First-principles data

At the r2SCAN+rVV10 level, the (10-14) surface of HgZnSe2 (R3m) shows a surface energy γ of 0.4 J m⁻².
According to r2SCAN+rVV10, rhombohedral ordered In0.5Al0.5O (R-3m) has a ρ_calc of 6.21 g cm⁻³, an energy above the lowest-energy combination of other phases of 60 meV per atom, an atomization energy per atom of 5.47 eV per atom and a DOS at the Fermi level of 0.00 per eV per atom.
At the r²SCAN level, CaCl2 (Pbcn) shows an atomic volume of 28 Å³/atom. When CaCl2 (Pnnm) is measured, the volume is 28.09 Å³/atom (diffraction).
At the diffusion Monte Carlo on cohesion (with LDA's fixed nodes) level, dimorphite (tetraarsenic trisulfide) (Pnma) shows a cohesive energy E_coh from diffusion quantum Monte Carlo of 3.01 eV per atom.
At the HSE level, orthorhombic K2Mg3P4Si (C222) shows a calculated band gap of 2.0 eV.
At the HSE level, tetragonal BiNiO4 (I4_1md) shows an enthalpy of formation of -0.8 eV per atom.
According to r²SCAN, LaIrO5 (P-1) has a ρ_calc of 6.62 g cm⁻³, an energy above the lowest-energy combination of other phases of 147 meV per atom, an atomization energy per atom of 5.26 eV per atom and a DOS at the Fermi level of 0.15 per eV per atom.
According to r²SCAN, monoclinic Na2O2Zn (P2_1/c) has an enthalpy of formation of -1.5 eV per atom. When Na2O2Zn (phase not stated) is measured, the formation enthalpy is -188 kcal/mol, or -1.63 eV/atom (298 K).